DFT results

In experiments on Mg0.5Zn0.5O (alloy, P63mc), the band gap is 4.5 eV (film).
Task: estimate the HSE06+D3(BJ)-ATM result for ordered Mg0.5Zn0.5O in Cm, #8 (+2% biaxial strain in (100), no Poisson relaxation).
Answer: calculated direct gap Eg,dir 3.604 eV

Task: estimate the PBE0@PBE result for InB2N3 in Fmm2, #42.
Answer: calculated direct gap Eg,dir 4.889 eV

Measurements on ZnSe0.5Te0.5 (alloy, F-43m) find a band gap of 2.12 eV.
Q: What does LAK give for ordered ZnSe0.5Te0.5 in R3m, #160?
A: The calculated direct gap Eg,dir is 1.166 eV.

When unstrained AlN (wurtzite, P63mc) is measured, the band gap is 6.2 eV (300 K, direct).
Q: What does PBEsol+D3(BJ) give for w-AlN ((0001) in-plane biaxial strain of -2.4%)?
A: The calculated direct gap Eg,dir is 4.571 eV.

Q: What does HSE06@PBE give for Ga4In4SSe7 in Pm, #6 (uniaxially strained by -1.2% along [010])?
A: The calculated direct gap Eg,dir is 1.309 eV.

Task: estimate the mBJ result for ordered Ge0.5Sn0.5O2 in Cmmm, #65.
Answer: calculated direct gap Eg,dir 2.562 eV

Task: estimate the PBE0@PBE result for a sheet of WTe2.
Answer: calculated direct gap Eg,dir 2.446 eV

Measurements on MoWS2Se2 (alloy, P63/mmc) find an optical gap of 1.74 eV (nanostructure, UV-Vis absorbance).
Q: What does HSE03 give for MoWS2Se2 in Cm, #8?
A: The calculated direct gap Eg,dir is 1.736 eV.

Task: estimate the DFT-PBE result for ordered RuGe0.75Si0.25 in R3, #146 (remark: doubtful: the gap is so narrow that the bands may be crossed or inverted).
Answer: calculated direct gap Eg,dir 0.249 eV

Measurements on ZrBaO3 (cubic perovskite, Pm-3m) at ambient pressure find a smallest direct gap of 4.89 eV (UV-visible transmittance).
Q: What does DFT-PBE give for cubic ZrBaO3 in Pm-3m, #221 (pressure: 4 GPa)?
A: The calculated direct gap Eg,dir is 3.461 eV.

Task: estimate the DFT-r2SCAN result for Li2NaSb in Fm-3m, #225.
Answer: calculated direct gap Eg,dir 2.382 eV

In the lab, BiOI (P4/nmm) shows a smallest direct gap of 1.94 eV (298 K, optical absorption).
Q: What does PBE+D3 give for matlockite-type BiOI?
A: The calculated direct gap Eg,dir is 1.822 eV.

In the lab, unstrained Sn3SSe5 (alloy, P-3m1) shows an optical gap of 1.41 eV (300 K, piezoreflectance).
Q: What does HSEsol give for Sn3SSe5 in P3m1 (-4.5% uniaxial strain along [0001])?
A: The calculated direct gap Eg,dir is 1.177 eV.

Q: What does LAK give for KSnI2Br in Amm2?
A: The calculated direct gap Eg,dir is 0.777 eV.

Q: What does DFT-PBE give for HfSiC2 in P3m1, #156?
A: The calculated direct gap Eg,dir is 0.969 eV.

Task: estimate the DFT-PBE result for HfZrO4 in Pc (+1% biaxial strain in the (100) plane).
Answer: calculated direct gap Eg,dir 3.948 eV

Q: What does vdW-DF-cx give for TiMg2GeO6 in R3, #146?
A: The calculated direct gap Eg,dir is 3.184 eV.

Task: estimate the DFT (LDA) result for B3N2P in P63/mmc (remark: doubtful: the gap is so narrow that the bands may be crossed or inverted).
Answer: calculated direct gap Eg,dir 0.137 eV

Q: What does DFT-r2SCAN give for In2TeS in Fmmm (-1% biaxial strain in the (100) plane)?
A: The calculated direct gap Eg,dir is 0.166 eV.

Q: What does HSE06@PBE give for Ag2GeO2 in C2/c, #15?
A: The calculated direct gap Eg,dir is 2.246 eV.

Task: estimate the PBE0@PBE result for ZnMg2O3 in I4/mmm, #139 (+1.6% axial strain along [100] at fixed cross-section).
Answer: calculated direct gap Eg,dir 5.580 eV

Q: What does WC give for ilmenite-type KSbO3?
A: The calculated direct gap Eg,dir is 3.059 eV.

Experiment gives MgCl2 (R-3m) a band gap of 9.2 eV.
Task: estimate the HSE06@PBE result for β-MgCl2.
Answer: calculated direct gap Eg,dir 6.944 eV

Q: What does DFT-HSE06 give for ordered Ge0.4Si0.6 in Cm, #8 (pressure: 3 GPa)?
A: The calculated direct gap Eg,dir is 1.479 eV.

Task: estimate the GLLB-SC result for Mo2W2Se3Te5 in P3m1, #156 (uniaxially strained by +2% along [0001]).
Answer: calculated direct gap Eg,dir 0.529 eV

Q: What does HSE06@PBE give for ordered InSe0.25S0.75 in Pm, #6?
A: The calculated direct gap Eg,dir is 2.099 eV.

Q: What does DFT-r2SCAN give for Ti2ZrHfBa4O12 in Amm2, #38 (+2% biaxial strain in (100), no Poisson relaxation)?
A: The calculated direct gap Eg,dir is 2.754 eV.

Task: estimate the HSE06@PBE result for Sn3S2Se4 in R3 (at 0.5 GPa).
Answer: calculated direct gap Eg,dir 1.496 eV

Task: estimate the r2SCAN0 result for NbYPb2O6 in Fm-3m, #225.
Answer: calculated direct gap Eg,dir 4.663 eV

In the lab, SnS2 (P-3m1) shows a smallest direct gap of 2.88 eV (CdI2 type (C6), direct transition, optical absorption).
Q: What does GW (G0W0 from PBE) give for 1T-SnS2?
A: The calculated direct gap Eg,dir is 2.491 eV.

Task: estimate the RPBE result for Pb2SbNbO6 in Amm2, #38 ((010) in-plane biaxial strain of +2%).
Answer: calculated direct gap Eg,dir 1.952 eV

Measurements on Al2GaN3 (alloy, P63mc) find a band gap of 4.87 eV (film, optical transmittance and reflectance).
Q: What does WC give for Al2GaN3 in Cmc2_1, #36 ((001) in-plane biaxial strain of -2.4%)?
A: The calculated direct gap Eg,dir is 3.488 eV.